Computed values

Pb4ZnS2Te3 in R3m / r²SCAN / mean atomic volume 37.5 A^3/atom
WTaS2Se2 in P-6m2 / HSE06+D3(BJ) (remark: without LO-TO splitting) / highest optical phonon frequency at Γ 441 cm-1
Lu6AlGaN2 in Fm-3m, keeping the Sc6AlGaN2 lattice / PBEsol / lowest optical phonon frequency at Γ (imaginary shown as negative) 33.89 cm-1
La2Rh2Au in P2/m / HISS / mean atomic volume 23.3 A^3/atom
Mg6Hf2ZrIn3 in C2/m, at 2 gigapascals / r²SCAN (remark: without LO-TO splitting) / highest optical phonon frequency at Γ 303 cm-1
B19′ NiTi, [100] axis strained uniaxially by +2% / LDA / mean atomic volume 12.9 A^3/atom; vs measured: unstrained NiTi (P21/m): volume = 13.64 Å³/atom (diffraction)
Sc3InN4 in Pm-3m, at 2.5 gigapascals / WC / calculated E_g^dir 0.667 eV
MgCd2STe2 in C2 / r²SCAN (remark: doubtful) / transverse acoustic velocity v_T in polycrystalline form 1.816 km/s / Debye characteristic temperature from elastic data 200.4 K
Ca2HfZrSb3P in Pm / PBEsol / bulk modulus B 65 GPa
RuPtP in F-43m / RPA@r²SCAN / E_form -0.41 eV per atom
MgCa2F6 in P-31m / PBEsol / mean atomic volume 13.4 A^3/atom
Ti2TaNbC4 in Pmm2 / r²SCAN / mean atomic volume 10.7 A^3/atom